Q: What does PBE give for V7Ni6C8 in P6/m?
A: The formation enthalpy is 0.05 eV/atom.

Task: estimate the PBE result for cubic perovskite rubidium zinc fluoride in No. 221 (under biaxial strain of +0.5% in the (111) plane).
Answer: unit cell dimension a 4.197 Å, calculated density 4.670 g/cm3, average nearest-neighbor distance ⟨dNN⟩ 2.270 Å, minimum distance from Rb to its nearest neighbors 2.959 Å, longest Rb–neighbour distance in the first coordination sphere 2.976 Å and strain perpendicular to the (111) plane -0.372 %
Experiment gives unstrained RbZnF3 (Pm-3m) a = 4.122 Å.

Task: estimate the PBEsol result for trigonal Cd3Be3S5Te in No. 156.
Answer: calculated density 4.417 g/cm3, average nearest-neighbor distance ⟨dNN⟩ 2.274 Å, unit cell dimension a 3.791 Å, c 19.70 Å and avg. NN distance at the Be site (4 neighbors) 2.222 Å

Task: estimate the r2SCAN result for HfPtSi2 in Pmma.
Answer: volume per atom 16.2 Å³/atom

Q: What does PBE give for LaFe9Ge4 in I4/mcm?
A: The unit cell dimension a is 8.117 Å and the c is 11.86 Å.

Q: What does PBEsol give for Ti4AlN3 in P63/mmc (-3% uniaxial strain along [0001])?
A: The strain energy per atom is 10.91 meV atom⁻¹ and the uniaxial stress (+ tensile, − compressive) is -10.68 GPa.

Task: estimate the PET-OMAD-S (machine-learned potential) result for rhombohedral Ag4Rh2HgSi in No. 160.
Answer: lowest optical phonon frequency at Γ (imaginary shown as negative) 56.56 cm-1

Q: What does r2SCAN give for hexagonal HfAl in No. 187?
A: The average DOS within approximately ±0.4 eV of the Fermi level is 0.896 states/eV per atom.